Calculated properties

| formula | space group | system | method | remark | result | measured |
|---|---|---|---|---|---|---|
| vanadium tungsten silicide (V$_6$WSi) | #200 | - | DFT (PBEsol) | - | lowest optical phonon frequency at Γ (imaginary shown as negative) 141.1 cm^-1 | - |
| F1 Si1 Sr1 | #166 | - | DFT (LDA) | - | ΔH$_f$ -2.45 eV per atom | - |
| W$_8$Re intermetallic | #139 | - | DFT (r2SCAN) | - | volume per atom 15.8 Å³ per atom | - |
| ordered Sn$_{0.5}$Si$_{6.5}$Pb | #111 | - | SG4 | - | stiffness matrix element C44 52.13 GPa; Voigt-Reuss-Hill Poisson ratio ν$_{VRH}$ 0.269; longitudinal wave velocity of the polycrystalline aggregate 5.714 km/s; polycrystalline transverse sound velocity 3.214 km/s; Debye temperature (elastic) 376.9 K | - |
| RuAl$_2$ intermetallic | #63 | - | DFT (PBEsol) | - | bulk modulus B 175 GPa | - |
| RuPtAl$_2$ intermetallic | #123 | - | vdW-DF | - | D(E) averaged from about 0.2 eV below to about 0.2 eV above E$_F$ 0.204 states/eV per atom; mean Fermi speed 6.768 10⁵ m/s | - |
| reidite (zirconium orthosilicate) | #88 | (110) plane strained biaxially by +0.75% | DFT (r2SCAN) | - | volume per atom 10.0 Å³ per atom | unstrained ZrSiO4 (I41/a): volume = 9.81 Å³/atom (diffraction) |
| molybdenum(VI) tetrachloride oxide (MoOCl$_4$) | #79 | - | r2SCAN+rVV10 | - | bulk modulus B 16 GPa | - |
| Cd5 Pb2 S6 Se1 | #160 | - | DFT (LDA) | - | ΔH$_f$ -0.60 eV per atom | - |
| Pt$_2$GaSn intermetallic | #43 | - | MACE-MPA-0 (machine-learned potential) | - | ΔH$_f$ -0.60 eV per atom | - |
| FeB-type MnB | Pnma | - | DFT (LDA) | doubtful: it includes the strain energy of another functional's geometry | ΔH$_f$ -0.12 eV per atom | formation enthalpy = -75.31 kJ/mol (298 K) |
| InGa2P2Sb | Imm2 | +1% biaxial strain in the (010) plane | DFT (r2SCAN) | - | calculated minimum vertical band gap 0.367 eV | - |
| Se | R-3 | at 1.5 GPa | HSE06+D3 | - | calculated band gap 2.09 eV | Se (rhombohedral (Se6 rings), R-3) at ambient pressure: band gap = 1.9 eV |
| Si2H7N3O2 | P-1 | - | HSE06+D3(BJ) | - | calculated band gap 5.13 eV | - |
| TlInSe | C2/m | - | TM | doubtful: it includes the strain energy of another functional's geometry | ΔH$_f$ -0.27 eV per atom | - |
| LiNbO3-type zinc metastannate | #161 | uniaxially strained by +2.4% along [1$\bar{1}$00] | hybrid DFT (HSE06) | - | electron effective mass 0.23 m_0 | - |
| Ba2GdSbO6 | Fm-3m | - | DFT (r2SCAN) | - | electron effective mass 0.38 m_0 | - |
| NiAuSn$_2$ intermetallic | #11 | - | HSE12s | - | D(E) averaged from about 0.2 eV below to about 0.2 eV above E$_F$ 0.266 states/eV per atom | - |
| MoZrSeTe3 | P3m1 | +2.25% shear strain between [11-20] and [0001] | hybrid DFT (HSE06) | - | calculated band gap 0.00 eV | - |
| sodium trichloride (NaCl$_3$) | #166 | uniaxially strained by -0.5% along [1$\bar{1}$00] | DSH | - | calculated band gap 5.36 eV | - |
| potassium strontium cadmium telluride (K$_2$SrCd$_2$Te$_4$) | #12 | - | DFT (PBEsol) | - | volume per atom 35.2 Å³ per atom | - |
| sodium copper vanadium sulfide (NaCu$_2$VS$_4$) | #111 | uniaxially strained by +2.4% along [110] | hybrid DFT (HSE06) | - | a-axis length 5.478 Å; cell length c 6.851 Å; crystallographic density D$_x$ 2.661 g/cm³; average distance from each atom to its closest neighbor 2.281 Å; minimum first-shell distance around S 2.167 Å; largest S–ligand distance in the first coordination shell 2.323 Å | - |
| Ru$_2$Ni$_3$ intermetallic | #71 | - | RPA@r2SCAN | doubtful: it includes the strain energy of another functional's geometry | ΔH$_f$ 0.13 eV per atom | - |
| ordered AgGaS$_{0.5}$Se$_{1.5}$ | #1 | 67% unlike-species pairs, P1 ordering | DFT (r2SCAN) | - | a-axis length 6.012 Å; cell length b 5.876 Å; cell length c 6.848 Å; crystallographic density D$_x$ 5.433 g/cm³; average distance from each atom to its closest neighbor 2.399 Å | - |
| ordered Mg$_2$Zn$_{0.5}$Hg$_{0.5}$As$_2$ | #156 | uniaxially strained by -1.5% along [0001] | DFT (r2SCAN) | - | median of the energy distribution of optical transitions 3.565 eV; strain energy 1.474 meV per atom; uniaxial stress (tension positive) -1.454 GPa | - |
| strontium molybdate(IV) (SrMoO$_3$) | #74 | - | PBEsol+DMFT | - | largest persistent d-electron local moment in the paramagnet 0.487 Bohr magnetons; largest instantaneous d-shell moment m$_{inst}$ 1.766 Bohr magnetons; quasiparticle mass enhancement 1/Z 1.508 | - |
| MnCo$_2$In intermetallic | #225 | keeping the MnCo$_2$Al lattice | hybrid DFT (HSE06) | - | D(E) averaged from about 0.2 eV below to about 0.2 eV above E$_F$ 0.347 states/eV per atom; DOS spin polarization near E$_F$ -30.82 %; largest on-site spin moment 3.953 Bohr magnetons | - |
| STO (SrTiO$_3$) | #87 | (001) plane strained biaxially by -1% | DFT (PBEsol) | - | volume per atom 13.7 Å³ per atom | unstrained SrTiO3 (Pm-3m): volume = 11.85 Å³/atom (diffraction) |
| Co$_2$RhNi$_2$Al$_5$ intermetallic | #38 | (010)-plane biaxial strain: +1%, cell clamped out of plane | DFT (r2SCAN) | - | strain energy 3.311 meV per atom; mean in-plane stress (negative in compression) 4.417 GPa | - |
| Y4Pt4GaSn | P4/mnc | - | PET-OMAD-S (machine-learned potential) | - | G$_{Hill}$ 31.33 GPa; aggregate Young's modulus Y (VRH) 85.40 GPa; highest zone-center phonon frequency of the computed cell 199.9 cm^-1; ΔE relative to the P4/m configuration -0.912 meV per atom; Voigt-Reuss-Hill Poisson ratio ν$_{VRH}$ 0.363; longitudinal wave velocity of the polycrystalline aggregate 3.723 km/s | - |
| Ag3BiSe4 | Pc | - | DFT (LDA) | - | D(E) averaged from about 0.4 eV below to about 0.4 eV above E$_F$ 0.604 states/eV per atom | - |
| ordered Ge$_{0.5}$Si$_{0.5}$C | #25 | - | DFT (r2SCAN) | - | volume per atom 11.6 Å³ per atom | - |